Calculations on MgPb$_3$S$_4$ [R-3m] with BEEF-vdW (remark: doubtful: it includes the strain energy of another functional's geometry) yield an E$_f$ of -0.80 eV atom⁻¹.
With r2SCAN meta-GGA, we obtain for zinc-blende cadmium monosulfide [F-43m] a m$_e$* of 0.15 m₀. As measured, CdS (wurtzite, zincblende) has an electron mass of 0.21 m_e (300 K).
Calculations on fct PtFe (ε$_{biax}$ = -0.8% in the (001) plane) with PET-OMat-S (machine-learned potential) (remark: not the ground state) yield a V/N of 12.9 Å^3/atom. Measurements on unstrained PtFe (P4/mmm) find a volume of 13.80 Å³/atom (diffraction).
Calculations on AuIn2 [Pnma] (-1% biaxial strain in the (001) plane) with OFR2 yield a calculated E$_{gap}$ of 0.00 eV. Measurements on unstrained AuIn2 (Fm-3m) find a band gap of 0 eV (a metal, no gap).
Calculations on C54 titanium disilicide (applied [100]–[001] shear of +2.25%) with PET-OMat-S (machine-learned potential) yield a strain energy E$_s$ of 2.340 meV per atom and a shearing stress of 2.326 GPa.
Calculations on Pt$_2$PdNi$_4$ [C2/m] (ferromagnetic (010) planes stacked antiferromagnetically) with DFT (PBEsol) (remark: doubtful: a label or description may not fit the structure that was computed) yield a V/N of 12.4 Å^3/atom.
Calculations on Cs$_2$RbNbOF$_5$ [I4mm] (ε$_{biax}$ = +2% in the (100) plane) with DFT (PBEsol) yield a density of states N(E) averaged over approximately E$_F$ ± 0.2 eV of 0.549 states/eV per atom, a strain energy E$_s$ of 1.734 meV per atom and a mean in-plane stress σ$_∥$ (positive = tensile) of 0.830 GPa.
Calculations on MoRuIrO6 [P-3m1] (P-3m1 order with 0% unlike pairs) with r2SCAN meta-GGA yield a density of 9.188 g/cm^3, an average nearest-neighbor distance of 2.086 Å, a lattice parameter along the a axis of 3.489 Å and a length of lattice vector c of 16.64 Å.
Calculations on CoPtNi$_2$Al$_4$ [P4mm] with r2SCAN meta-GGA (remark: without LO-TO splitting) yield an ω$_{max}$(Γ) of 398 cm⁻¹.
With M05-2X, we obtain for Rb$_2$PbI$_4$ [C2/m] a calculated E$_{gap}$ of 5.74 eV.
With MS0, we obtain for Ti3Sn2S3Se7 [P3m1] (on the lattice of Hf3Sn2S3Se7) a calculated E$_g$ (direct) of 0.570 eV.
With r2SCAN meta-GGA, we obtain for Sn$_2$N$_3$O$_{10}$ [Cm] a mean distance between the nitrogen site and the 4 closest atoms of 1.677 Å.
With DFT (PBEsol), we obtain for scheelite LuNbO4 [I41/a] (+2.4% biaxial strain in the (001) plane) a calculated E$_g$ (direct) of 3.831 eV.
With rVV10, we obtain for C$_{10}$H$_4$Br$_4$N$_2$ [Cc] (pressure: 2 GPa) a V/N of 13.4 Å^3/atom. Experimentally, C10H4Br4N2 (Cc) at ambient pressure has a volume of 15.21 Å³/atom (110 K, diffraction).
Calculations on K$_2$CoF$_6$ [Fm-3m] with r2SCAN meta-GGA yield a density of 3.122 g/cm^3, an average nearest-neighbor distance of 2.076 Å, a lattice parameter along the a axis of 8.114 Å and a mean distance between the potassium site and the 12 closest atoms of 2.875 Å.
With r2SCAN meta-GGA, we obtain for FeAgCu$_2$ [I-4m2] a V/N of 13.3 Å^3/atom.